Q: What does PET-OMat-S+D3(BJ) (machine-learned potential) give for BaSrCa4P4 (space group C2/m)?
A: The volume is 28.8 Å³/atom.

Q: What does r2SCAN give for GaKGeSeS3 (space group P1)?
A: The volume is 27.7 Å³/atom.

Task: estimate the PBEsol result for SnHfO4 (space group I41/a).
Answer: volume 11.3 Å³/atom

Q: What does PET-OMAD-S+D3(BJ) (machine-learned potential) give for BiSb3Te6 (space group Pm)?
A: The volume is 30.1 Å³/atom.

Task: estimate the r2SCAN result for Al2Pt2LaMg (space group P-3m1).
Answer: volume 19.8 Å³/atom

Task: estimate the MACE-MPA-0 (machine-learned potential) result for Al6PdCa (space group P4/mmm) (biaxial ε∥ = -2.4%, (001) plane).
Answer: volume 19.0 Å³/atom

Task: estimate the SevenNet-l3i5 (machine-learned potential) result for AgKAsCl6 (space group C2).
Answer: volume 30.1 Å³/atom

Q: What does r2SCAN+SOC give for Ir2Hf2Y (space group Fmmm)?
A: The volume is 21.6 Å³/atom.

Q: What does HSE06+D3(BJ) give for Sb2Se2Te (space group R3m) (-1% uniaxial strain along [0001])?
A: The volume is 26.8 Å³/atom.
In the lab, unstrained Sb2Se2Te (R3m) shows a volume of 28.79 Å³/atom (diffraction).

Task: estimate the r2SCAN result for cesium lead bromide (CsPbBr3) (space group R-3c) (biaxial ε∥ = +1.5%, (0001) plane).
Answer: volume 41.3 Å³/atom
When unstrained CsPbBr3 (Pnma) is measured, the volume is 39.66 Å³/atom (293 K, diffraction).

Task: estimate the MACE-MPA-0 (machine-learned potential) result for VGeS4 (space group I41md).
Answer: volume 18.9 Å³/atom

Q: What does r2SCAN+rVV10 give for tin selenide (SnSe) (space group P3m1) (biaxial ε∥ = +1.2%, (0001) plane)?
A: The volume is 30.8 Å³/atom.
In the lab, unstrained SnSe (Fm-3m) shows a volume of 27.27 Å³/atom (diffraction).